Computed values

Measurements on unstrained NiO (R-3m) find a highest zone-centre phonon of 398.6 cm⁻¹ (295 K, infrared reflectivity). With PBEsol, we obtain for NiO (nickel monoxide) (P4_2/mmc, tetragonal) (-1% uniaxial strain parallel to [100]) (remark: without LO-TO splitting) a highest zone-center phonon of 672 cm⁻¹. With PBE+D3(BJ), we obtain for Al2NP (R3m, rhombohedral) ([0001], [1-100] shear strain component = +3.38%) (remark: without LO-TO splitting) a highest zone-center phonon of 647 cm⁻¹. With PBEsol, we obtain for ordered Cd0.75Zn0.25S0.75Se0.25 (R3m, rhombohedral) ((10-10) in-plane biaxial strain of +2.4%, no out-of-plane cell relaxation) (remark: without LO-TO splitting) a highest zone-center phonon of 268 cm⁻¹. With r2SCAN, we obtain for hexagonal close-packed ruthenium metal (8 GPa) (remark: without LO-TO splitting) a highest zone-center phonon of 276 cm⁻¹. Calculations on tungsten platinum germanide (W2PtGe5) (P4/mmm, tetragonal) with PET-OMat-S (machine-learned potential) (remark: without LO-TO splitting) yield a highest zone-center phonon of 169 cm⁻¹. With PET-MAD-S 1.6 (machine-learned potential), we obtain for TiHfSi (P63/mmc) (remark: without LO-TO splitting) a highest zone-center phonon of 323 cm⁻¹. Calculations on B20 CoGe (P213) (at 5 GPa) with r2SCAN (remark: without LO-TO splitting) yield a highest zone-center phonon of 313 cm⁻¹. With SevenNet-0 (machine-learned potential), we obtain for Ge2SnTiO6 (P4/mmm, tetragonal) (remark: without LO-TO splitting) a highest zone-center phonon of 865 cm⁻¹. Calculations on K4TiCO6 (C2) with CHGNet 0.3.0 (machine-learned potential) (remark: doubtful; without LO-TO splitting) yield a highest zone-center phonon of 1341 cm⁻¹. Calculations on ordered In0.5GaAl0.5O3 (Cm, monoclinic) with MACE-MPA-0 (machine-learned potential) (remark: without LO-TO splitting) yield a highest zone-center phonon of 693 cm⁻¹. Calculations on platinum nickel silicide (Pt2NiSi6) (P-3m1, trigonal) with PET-OMat-S (machine-learned potential) (remark: without LO-TO splitting) yield a highest zone-center phonon of 343 cm⁻¹. With PBEsol, we obtain for ordered Na0.25Li0.75H (Pmmm, orthorhombic) (remark: without LO-TO splitting) a highest zone-center phonon of 1135 cm⁻¹. With LDA, we obtain for rock-salt strontium telluride (Fm-3m, cubic) (biaxially strained by -0.8% in the (001) plane) (remark: without LO-TO splitting) a highest zone-center phonon of 132 cm⁻¹. With PBEsol, we obtain for MgCd2ZnS4 (P3m1) (on the lattice of MgCd2ZnSe4) (remark: without LO-TO splitting) a highest zone-center phonon of 306 cm⁻¹. With PBEsol, we obtain for intermetallic CoAl3 (P4/mmm, tetragonal) (biaxially strained by +1.6% in the (001) plane) (remark: without LO-TO splitting) a highest zone-center phonon of 312 cm⁻¹. Calculations on copper tin oxide (CuSnO2) (P4mm, tetragonal) with LDA (remark: without LO-TO splitting) yield a highest zone-center phonon of 562 cm⁻¹. With r2SCAN, we obtain for a 2D sheet of Sb2Te3 (antimony tritelluride) (+1% equibiaxial in-plane strain) (remark: without LO-TO splitting) a highest zone-center phonon of 171 cm⁻¹. With PBE, we obtain for B3Al2As5 (C2, monoclinic) (remark: without LO-TO splitting) a highest zone-center phonon of 605 cm⁻¹. Calculations on Ge3Si (P-6m2) with Tersoff (force field) (remark: without LO-TO splitting) yield a highest zone-center phonon of 498 cm⁻¹. With SevenNet-0 (machine-learned potential), we obtain for CrVO4-type PVO4 (Cmcm) (remark: not the ground state; without LO-TO splitting) a highest zone-center phonon of 1008 cm⁻¹. Calculations on strontium ruthenium tin oxide (Sr2RuSnO6) (C2/m, monoclinic) with SevenNet-l3i5 (machine-learned potential) (remark: without LO-TO splitting) yield a highest zone-center phonon of 692 cm⁻¹. With PET-OMAD-S (machine-learned potential), we obtain for GaAlNP (P3m1) (remark: without LO-TO splitting) a highest zone-center phonon of 531 cm⁻¹. Calculations on B2 TaRu with PW91 (remark: without LO-TO splitting) yield a highest zone-center phonon of 131 cm⁻¹. With MACE-MPA-0 (machine-learned potential), we obtain for ordered Sn0.5Si0.5O2 (Cmmm, orthorhombic) ((100) in-plane biaxial strain of -4.5%, no out-of-plane cell relaxation) (remark: without LO-TO splitting) a highest zone-center phonon of 957 cm⁻¹.